Simulation summary

optB88-vdW predicts that TiAsCl in No. 156 (+3% biaxial strain in the (0001) plane) (remark: without LO-TO splitting) has a maximum zone-center phonon frequency (no LO-TO splitting) of 302 cm^-1.

MACE-MPA-0 (machine-learned potential) gives Ni3Ag2Cu3Pd4 in No. 156 (remark: without LO-TO splitting) a maximum zone-center phonon frequency (no LO-TO splitting) of 226 cm^-1.

MACE-MPA-0 (machine-learned potential) predicts that In2GaAlO6 in No. 8 (remark: without LO-TO splitting) has a maximum zone-center phonon frequency (no LO-TO splitting) of 723 cm^-1.

DFT-PBEsol gives B2CS in No. 160 (at 1.5 GPa) (remark: without LO-TO splitting) a maximum zone-center phonon frequency (no LO-TO splitting) of 1042 cm^-1.

DFT-r2SCAN gives WC-type NbN (+1% biaxial strain in the (0001) plane) (remark: without LO-TO splitting) a maximum zone-center phonon frequency (no LO-TO splitting) of 523 cm^-1.

PET-OMat-S (machine-learned potential) gives L10 FeNi in P4/mmm (+2% biaxial strain in the (001) plane, other dimensions held) (remark: without LO-TO splitting) a maximum zone-center phonon frequency (no LO-TO splitting) of 262 cm^-1.

DFT (LDA) gives hexagonal HfB2 (+0.8% biaxial strain in the (0001) plane) (remark: without LO-TO splitting) a maximum zone-center phonon frequency (no LO-TO splitting) of 815 cm^-1.

PET-MAD-S 1.6 (machine-learned potential) predicts that TaNb2C3 in R32 (-1.5% uniaxial strain along [0001]) (remark: without LO-TO splitting) has a maximum zone-center phonon frequency (no LO-TO splitting) of 577 cm^-1.

GFN1-xTB (tight binding) predicts that Ti3HfCN3 in Amm2 (remark: without LO-TO splitting) has a maximum zone-center phonon frequency (no LO-TO splitting) of 592 cm^-1.

PET-MAD-S 1.6 (machine-learned potential) gives Hf2GeSiO8 in No. 12 (remark: without LO-TO splitting) a maximum zone-center phonon frequency (no LO-TO splitting) of 857 cm^-1.

PET-OMAD-S+D3(BJ) (machine-learned potential) predicts that Mo2SSe2Te in No. 156 (at 8 GPa) (remark: without LO-TO splitting) has a maximum zone-center phonon frequency (no LO-TO splitting) of 441 cm^-1.

DFT (LDA) predicts that 1T-PtS2 in No. 164 (remark: doubtful: it relaxed to a cell whose proportions differ from the given one's by over 8%; without LO-TO splitting) has a maximum zone-center phonon frequency (no LO-TO splitting) of 349 cm^-1. Measurements on PtS2 (P-3m1) find a highest zone-centre phonon of 343 cm⁻¹ (film, Raman).

MACE-MPA-0 (machine-learned potential) gives AgBiO2 in No. 15 (remark: without LO-TO splitting) a maximum zone-center phonon frequency (no LO-TO splitting) of 361 cm^-1.

PET-OMat-S (machine-learned potential) predicts that HfZrZn6 in I4mm (remark: without LO-TO splitting) has a maximum zone-center phonon frequency (no LO-TO splitting) of 212 cm^-1.

DFT-PBEsol gives β-Sn3N4 in P63/m (remark: without LO-TO splitting) a maximum zone-center phonon frequency (no LO-TO splitting) of 761 cm^-1.

WC predicts that tetragonal WO3 in No. 129 (remark: without LO-TO splitting) has a maximum zone-center phonon frequency (no LO-TO splitting) of 1042 cm^-1.

SevenNet-l3i5 (machine-learned potential) gives ZnSi2O5 in Cmcm (remark: without LO-TO splitting) a maximum zone-center phonon frequency (no LO-TO splitting) of 891 cm^-1.

DFT-PBEsol predicts that NaCu3S2 in C2/m (remark: without LO-TO splitting) has a maximum zone-center phonon frequency (no LO-TO splitting) of 327 cm^-1.

PET-OMAD-S (machine-learned potential) gives InBN2 in I-42d (remark: without LO-TO splitting) a maximum zone-center phonon frequency (no LO-TO splitting) of 815 cm^-1.

DFT-r2SCAN gives MnB2 in P6/mmm (remark: not the ground state; doubtful; without LO-TO splitting) a maximum zone-center phonon frequency (no LO-TO splitting) of 625 cm^-1.

DFT (LDA) predicts that LiBTe2 in No. 156 (remark: without LO-TO splitting) has a maximum zone-center phonon frequency (no LO-TO splitting) of 604 cm^-1.

revPBE predicts that a free-standing 2D crystal of SnSe2 (-1.2% biaxial strain in its plane) (remark: without LO-TO splitting) has a maximum zone-center phonon frequency (no LO-TO splitting) of 251 cm^-1.

rigid-ion Morse (force field) gives BaSrTiSnO6 in Pmmm (at 2.5 GPa) (remark: without LO-TO splitting) a maximum zone-center phonon frequency (no LO-TO splitting) of 771 cm^-1.

EAM (force field) predicts that Co2Ag in No. 164 (remark: without LO-TO splitting) has a maximum zone-center phonon frequency (no LO-TO splitting) of 263 cm^-1.